Computed values

RhTeY (F-43m) by PBEsol on HSE06 bands+SOC -> mean mobility of electrons over crystal directions at 300 K 728.7 cm²/(V s), directionally averaged hole mobility at 300 K 845.0 cm²/(V s)
AsHMg2 (R-3m) by PBEsol on HSE06 bands+SOC -> mean mobility of electrons over crystal directions at 300 K 105.7 cm²/(V s), electron mobility perpendicular to the c axis at 300 K 110.5 cm²/(V s), electron mobility (∥ c, 300 K) 96.00 cm²/(V s), directionally averaged hole mobility at 300 K 56.75 cm²/(V s), in-plane (ab) hole mobility at 300 K 85.08 cm²/(V s), μh along c at 300 K 0.095 cm²/(V s)
C4Si3Ti (P3m1), ε_[1-100] = +2.4%, uniaxial by PBEsol on HSE06 bands+SOC (remark: doubtful) -> mean mobility of electrons over crystal directions at 300 K 137.9 cm²/(V s), electron mobility along the stress direction at 300 K 205.0 cm²/(V s), electron mobility μe at 300 K averaged over directions normal to the stress axis 104.4 cm²/(V s)
Be3Se4Zn (P-43m), (110)-plane biaxial strain: +1.5% by PBEsol on HSE06 bands+SOC -> mean mobility of electrons over crystal directions at 300 K 173.2 cm²/(V s), directionally averaged electron mobility in the plane of the applied strain at T = 300 K 184.6 cm²/(V s), out-of-plane component of the electron mobility μn under in-plane strain (300 K) 150.4 cm²/(V s), directionally averaged hole mobility at 300 K 137.7 cm²/(V s), mean μp within the strained plane at T = 300 K 85.71 cm²/(V s), μh,⊥ (⊥ to strained plane, T = 300 K) 241.6 cm²/(V s)
KLiS2Zn (I-4m2) by PBEsol on HSE06 bands+SOC -> mean mobility of electrons over crystal directions at 300 K 101.4 cm²/(V s), electron mobility perpendicular to the c axis at 300 K 112.3 cm²/(V s), electron mobility (∥ c, 300 K) 79.63 cm²/(V s)
BPSi2 (I-42d), ε_[100] = +2.4%, uniaxial by PBEsol on HSE06 bands+SOC (remark: doubtful) -> mean mobility of electrons over crystal directions at 300 K 877.0 cm²/(V s), electron mobility along the stress direction at 300 K 1260 cm²/(V s), electron mobility μe at 300 K averaged over directions normal to the stress axis 685.3 cm²/(V s), directionally averaged hole mobility at 300 K 1175 cm²/(V s), μh along the stress axis at 300 K 1170 cm²/(V s), 300 K mobility of holes averaged over directions perpendicular to the stress 1178 cm²/(V s)
Hf2N2S (P-3m1), 8 GPa by PBEsol on HSE06 bands+SOC -> mean mobility of electrons over crystal directions at 300 K 185.4 cm²/(V s), electron mobility perpendicular to the c axis at 300 K 217.9 cm²/(V s), electron mobility (∥ c, 300 K) 120.3 cm²/(V s), directionally averaged hole mobility at 300 K 210.3 cm²/(V s), in-plane (ab) hole mobility at 300 K 187.4 cm²/(V s), μh along c at 300 K 256.2 cm²/(V s)
zinc-blende SiGe (F-43m), +1% biaxial strain in the (110) plane by PBEsol on HSE06 bands+SOC -> mean mobility of electrons over crystal directions at 300 K 993.1 cm²/(V s), directionally averaged electron mobility in the plane of the applied strain at T = 300 K 1086 cm²/(V s), out-of-plane component of the electron mobility μn under in-plane strain (300 K) 806.9 cm²/(V s), directionally averaged hole mobility at 300 K 2893 cm²/(V s), mean μp within the strained plane at T = 300 K 1424 cm²/(V s), μh,⊥ (⊥ to strained plane, T = 300 K) 5831 cm²/(V s)
2H-WSe2 (P63/mmc), +2.25% biaxial strain in the (0001) plane by PBEsol on HSE06 bands+SOC -> mean mobility of electrons over crystal directions at 300 K 317.9 cm²/(V s), directionally averaged electron mobility in the plane of the applied strain at T = 300 K 476.6 cm²/(V s), out-of-plane component of the electron mobility μn under in-plane strain (300 K) 0.451 cm²/(V s), directionally averaged hole mobility at 300 K 679.3 cm²/(V s), mean μp within the strained plane at T = 300 K 820.8 cm²/(V s), μh,⊥ (⊥ to strained plane, T = 300 K) 396.1 cm²/(V s); vs observed: unstrained WSe2 (P63/mmc): electron mobility = 100 cm²/(V s), hole mobility = 80 cm²/(V s)
AsGa, (110)-plane biaxial strain: -1% by PBEsol on HSE06 bands+SOC -> mean mobility of electrons over crystal directions at 300 K 8866 cm²/(V s), directionally averaged electron mobility in the plane of the applied strain at T = 300 K 8870 cm²/(V s), out-of-plane component of the electron mobility μn under in-plane strain (300 K) 8857 cm²/(V s), directionally averaged hole mobility at 300 K 606.3 cm²/(V s), mean μp within the strained plane at T = 300 K 766.1 cm²/(V s), μh,⊥ (⊥ to strained plane, T = 300 K) 286.5 cm²/(V s); vs observed: unstrained AsGa (F-43m): electron mobility = 8000 cm²/(V s) (295 K, Hall mobility), hole mobility = 400 cm²/(V s) (bulk)
InN4Sc2Y (Cmmm), (001)-plane biaxial strain: +0.5% by PBEsol on HSE06 bands+SOC -> mean mobility of electrons over crystal directions at 300 K 213.7 cm²/(V s), directionally averaged electron mobility in the plane of the applied strain at T = 300 K 175.4 cm²/(V s), out-of-plane component of the electron mobility μn under in-plane strain (300 K) 290.4 cm²/(V s)
chalcopyrite BeGeN2, (001)-plane biaxial strain: +1.6% by PBEsol on HSE06 bands+SOC -> mean mobility of electrons over crystal directions at 300 K 705.5 cm²/(V s), directionally averaged electron mobility in the plane of the applied strain at T = 300 K 864.8 cm²/(V s), out-of-plane component of the electron mobility μn under in-plane strain (300 K) 386.8 cm²/(V s), directionally averaged hole mobility at 300 K 116.2 cm²/(V s), mean μp within the strained plane at T = 300 K 111.3 cm²/(V s), μh,⊥ (⊥ to strained plane, T = 300 K) 126.1 cm²/(V s)
KRhTe2 (P-3m1) by PBEsol on HSE06 bands+SOC -> mean mobility of electrons over crystal directions at 300 K 485.2 cm²/(V s), electron mobility perpendicular to the c axis at 300 K 618.1 cm²/(V s), electron mobility (∥ c, 300 K) 219.4 cm²/(V s), directionally averaged hole mobility at 300 K 150.8 cm²/(V s), in-plane (ab) hole mobility at 300 K 215.9 cm²/(V s), μh along c at 300 K 20.75 cm²/(V s)
Al2PSb (P3m1), 4 GPa by PBEsol on HSE06 bands+SOC -> mean mobility of electrons over crystal directions at 300 K 422.9 cm²/(V s), electron mobility perpendicular to the c axis at 300 K 491.5 cm²/(V s), electron mobility (∥ c, 300 K) 285.8 cm²/(V s), directionally averaged hole mobility at 300 K 594.2 cm²/(V s), in-plane (ab) hole mobility at 300 K 821.9 cm²/(V s), μh along c at 300 K 139.0 cm²/(V s)
GeSi2 (P-3m1), at 0.5 GPa by PBEsol on HSE06 bands+SOC (remark: doubtful) -> mean mobility of electrons over crystal directions at 300 K 1327 cm²/(V s), electron mobility perpendicular to the c axis at 300 K 1345 cm²/(V s), electron mobility (∥ c, 300 K) 1293 cm²/(V s), directionally averaged hole mobility at 300 K 1297 cm²/(V s), in-plane (ab) hole mobility at 300 K 1442 cm²/(V s), μh along c at 300 K 1005 cm²/(V s)
Al2AsP (P-4m2), 4 GPa by PBEsol on HSE06 bands+SOC -> mean mobility of electrons over crystal directions at 300 K 810.0 cm²/(V s), electron mobility perpendicular to the c axis at 300 K 679.0 cm²/(V s), electron mobility (∥ c, 300 K) 1072 cm²/(V s), directionally averaged hole mobility at 300 K 179.4 cm²/(V s), in-plane (ab) hole mobility at 300 K 187.2 cm²/(V s)
orthorhombic S2Si by PBEsol on HSE06 bands+SOC -> mean mobility of electrons over crystal directions at 300 K 80.31 cm²/(V s), directionally averaged hole mobility at 300 K 26.20 cm²/(V s)
GeIrLiZr (F-43m) by PBEsol on HSE06 bands+SOC -> mean mobility of electrons over crystal directions at 300 K 11.06 cm²/(V s), directionally averaged hole mobility at 300 K 65.17 cm²/(V s)
C2HfSi (P3m1), ε_[0001] = -1%, uniaxial by PBEsol on HSE06 bands+SOC (remark: doubtful) -> mean mobility of electrons over crystal directions at 300 K 618.2 cm²/(V s), electron mobility μe at 300 K averaged over directions normal to the stress axis 858.6 cm²/(V s)
AsO4Sc (Cmmm) by PBEsol on HSE06 bands+SOC -> mean mobility of electrons over crystal directions at 300 K 213.2 cm²/(V s)
Al2AsGaP2 (P3m1) by PBEsol on HSE06 bands+SOC -> mean mobility of electrons over crystal directions at 300 K 405.2 cm²/(V s), electron mobility perpendicular to the c axis at 300 K 404.1 cm²/(V s), electron mobility (∥ c, 300 K) 407.5 cm²/(V s), directionally averaged hole mobility at 300 K 203.1 cm²/(V s), in-plane (ab) hole mobility at 300 K 278.6 cm²/(V s), μh along c at 300 K 51.91 cm²/(V s)
AgGaTe2 (I-42d) by PBEsol on HSE06 bands+SOC -> mean mobility of electrons over crystal directions at 300 K 2561 cm²/(V s), electron mobility perpendicular to the c axis at 300 K 2536 cm²/(V s), electron mobility (∥ c, 300 K) 2612 cm²/(V s), directionally averaged hole mobility at 300 K 313.7 cm²/(V s), in-plane (ab) hole mobility at 300 K 256.0 cm²/(V s), μh along c at 300 K 429.1 cm²/(V s); vs observed: hole mobility = 87 cm²/(V s) (1.1e+16 carriers per cm³, 295 K, Hall mobility)
GeRhTa (F-43m) by PBEsol on HSE06 bands+SOC -> mean mobility of electrons over crystal directions at 300 K 602.6 cm²/(V s), directionally averaged hole mobility at 300 K 81.37 cm²/(V s)
zinc-blende MgTe, ε_[110] = +2.4%, uniaxial by PBEsol on HSE06 bands+SOC -> mean mobility of electrons over crystal directions at 300 K 425.3 cm²/(V s), electron mobility along the stress direction at 300 K 433.9 cm²/(V s), electron mobility μe at 300 K averaged over directions normal to the stress axis 421.0 cm²/(V s), directionally averaged hole mobility at 300 K 44.57 cm²/(V s), μh along the stress axis at 300 K 24.85 cm²/(V s), 300 K mobility of holes averaged over directions perpendicular to the stress 54.43 cm²/(V s)
Al3InN4 (P3m1), (0001)-plane biaxial strain: +2.4% by PBEsol on HSE06 bands+SOC -> mean mobility of electrons over crystal directions at 300 K 536.7 cm²/(V s), directionally averaged electron mobility in the plane of the applied strain at T = 300 K 594.1 cm²/(V s), out-of-plane component of the electron mobility μn under in-plane strain (300 K) 421.8 cm²/(V s), directionally averaged hole mobility at 300 K 22.25 cm²/(V s), mean μp within the strained plane at T = 300 K 33.35 cm²/(V s), μh,⊥ (⊥ to strained plane, T = 300 K) 0.040 cm²/(V s)
AuBa2N (R3m) by PBEsol on HSE06 bands+SOC -> mean mobility of electrons over crystal directions at 300 K 117.2 cm²/(V s), electron mobility perpendicular to the c axis at 300 K 138.7 cm²/(V s), electron mobility (∥ c, 300 K) 74.27 cm²/(V s), directionally averaged hole mobility at 300 K 11.95 cm²/(V s), in-plane (ab) hole mobility at 300 K 12.08 cm²/(V s), μh along c at 300 K 11.70 cm²/(V s)
Al2NP (Pmn21), +1.5% biaxial strain in the (001) plane by PBEsol on HSE06 bands+SOC -> mean mobility of electrons over crystal directions at 300 K 540.9 cm²/(V s), directionally averaged electron mobility in the plane of the applied strain at T = 300 K 577.6 cm²/(V s), out-of-plane component of the electron mobility μn under in-plane strain (300 K) 467.3 cm²/(V s), directionally averaged hole mobility at 300 K 95.38 cm²/(V s), mean μp within the strained plane at T = 300 K 110.4 cm²/(V s), μh,⊥ (⊥ to strained plane, T = 300 K) 65.36 cm²/(V s)
Mg2CdZnO4 (R3m) by PBEsol on HSE06 bands+SOC -> mean mobility of electrons over crystal directions at 300 K 221.5 cm²/(V s), electron mobility perpendicular to the c axis at 300 K 217.9 cm²/(V s), electron mobility (∥ c, 300 K) 228.9 cm²/(V s), electron mobility along the stress direction at 300 K 228.9 cm²/(V s), electron mobility μe at 300 K averaged over directions normal to the stress axis 217.9 cm²/(V s)
HfPtS4 (P-3m1) by PBEsol on HSE06 bands+SOC -> mean mobility of electrons over crystal directions at 300 K 27.31 cm²/(V s), electron mobility perpendicular to the c axis at 300 K 38.72 cm²/(V s), electron mobility (∥ c, 300 K) 4.495 cm²/(V s)
Ga2SSe2 (Cm) by PBEsol on HSE06 bands+SOC -> mean mobility of electrons over crystal directions at 300 K 357.9 cm²/(V s), directionally averaged hole mobility at 300 K 20.26 cm²/(V s)
MgZnSSe (Pmm2), -1% biaxial strain in the (001) plane by PBEsol on HSE06 bands+SOC -> mean mobility of electrons over crystal directions at 300 K 346.9 cm²/(V s), directionally averaged electron mobility in the plane of the applied strain at T = 300 K 344.6 cm²/(V s), out-of-plane component of the electron mobility μn under in-plane strain (300 K) 351.4 cm²/(V s), directionally averaged hole mobility at 300 K 35.65 cm²/(V s), mean μp within the strained plane at T = 300 K 41.88 cm²/(V s), μh,⊥ (⊥ to strained plane, T = 300 K) 23.17 cm²/(V s)
CaSeSrTe (R3m) by PBEsol on HSE06 bands+SOC -> mean mobility of electrons over crystal directions at 300 K 63.49 cm²/(V s), electron mobility perpendicular to the c axis at 300 K 63.35 cm²/(V s), electron mobility (∥ c, 300 K) 63.75 cm²/(V s), directionally averaged hole mobility at 300 K 47.66 cm²/(V s), in-plane (ab) hole mobility at 300 K 57.59 cm²/(V s), μh along c at 300 K 27.79 cm²/(V s)